Calculations on alpha-titanium (+1.5% [1-100] uniaxial strain, lateral dimensions fixed) with GFN1-xTB (tight binding) yield a softest optical mode frequency at q = 0 (negative if unstable) of 151.1 cm-1.

With HSE06 hybrid DFT, we obtain for wurtzite ZnTe in P63mc (at 4 GPa) a computed minimum vertical band gap of 2.571 eV. In experiments on ZnTe (P63mc), the band gap is 2.3 eV (nanostructure, micro-photoluminescence of single nanowires at room temperature).

With rev-vdW-DF2, we obtain for SnCu2Ag in F-43m a ΔE_f of 0.19 eV atom⁻¹.

Calculations on Cd3ZnS2Se2 in Pm (+1.5% uniaxial strain along [010], other dimensions held) with Stillinger-Weber (force field) yield a strain-induced change in total energy of 1.976 meV/atom and a uniaxial stress (tension positive) of 1.679 GPa.

With PBE+rVV10L, we obtain for L12 Ni3Ge (remark: doubtful: it includes the strain energy of another functional's geometry) a ΔE_f of -0.30 eV atom⁻¹. Measurements on it find a formation enthalpy of -117 kJ/mol.

With SevenNet-l3i5+D3(BJ) (machine-learned potential), we obtain for FeZr2Se2S2 in Cm a V/N of 19.8 Å³ per atom.

With r2SCAN meta-GGA, we obtain for TiNbAlC in P-3m1 (+1.2% uniaxial strain along [0001]) a length of lattice vector a of 3.071 angstrom, a lattice parameter c of 14.03 angstrom, a density of 5.211 g cm⁻³, an average nearest-neighbour interatomic distance of 2.334 angstrom, a smallest first-neighbour distance of titanium of 2.115 angstrom and a maximum distance from Ti to its first-shell neighbors of 2.115 angstrom.

With PW91, we obtain for tantalum(IV) sulfide in P63mc (remark: doubtful) a N(E) within ~0.4 eV of E_F of 0.624 states/eV per atom.

With DFT (PBEsol), we obtain for TiZrBa2O6 in P4/mmm (-2.4% biaxial strain parallel to (100)) a lattice parameter c of 4.008 angstrom, a density of 6.429 g cm⁻³, an average nearest-neighbour interatomic distance of 2.144 angstrom, a smallest first-neighbour distance of zirconium of 2.004 angstrom, a maximum distance from Zr to its first-shell neighbors of 2.092 angstrom and a strain perpendicular to the (100) plane of 1.598 %.

Calculations on CuAu-ordered Ga2AsSb in P-4m2 (-2.4% biaxial strain parallel to (001)) with DFT (PBEsol) yield a softest optical mode frequency at q = 0 (negative if unstable) of 55.41 cm-1.

Calculations on Nb3V2CN4 in Amm2 with r2SCAN meta-GGA yield a N(E) within ~0.2 eV of E_F of 0.412 states/eV per atom.

With rVV10, we obtain for hafnium(IV) selenide in P63/mmc a V/N of 25.7 Å³ per atom.

With PET-OMat-S+D3(BJ) (machine-learned potential), we obtain for W4Se5Te3 in P3m1 (ε_[1-100] = -0.75%, uniaxial) a strain-induced change in total energy of 0.550 meV/atom and a uniaxial stress (tension positive) of -1.123 GPa.

Calculations on γ-SnF2 in P41212 with DFT (PBEsol) yield an ε(0) of 17.4.

With DFT (PBE), we obtain for NbTaAsP in Imm2 (+0.5% biaxial strain parallel to (100)) an average Fermi velocity of 3.482 10⁵ m/s, a strain-induced change in total energy of 0.694 meV/atom and a mean in-plane stress σ_∥ (positive = tensile) of 1.476 GPa.

With DFT (PBEsol), we obtain for TiNiPr2O6 in Fm-3m a length of lattice vector a of 7.649 angstrom, a density of 7.190 g cm⁻³, an average nearest-neighbour interatomic distance of 2.070 angstrom, a smallest first-neighbour distance of nickel of 1.912 angstrom and a maximum distance from Ni to its first-shell neighbors of 1.912 angstrom.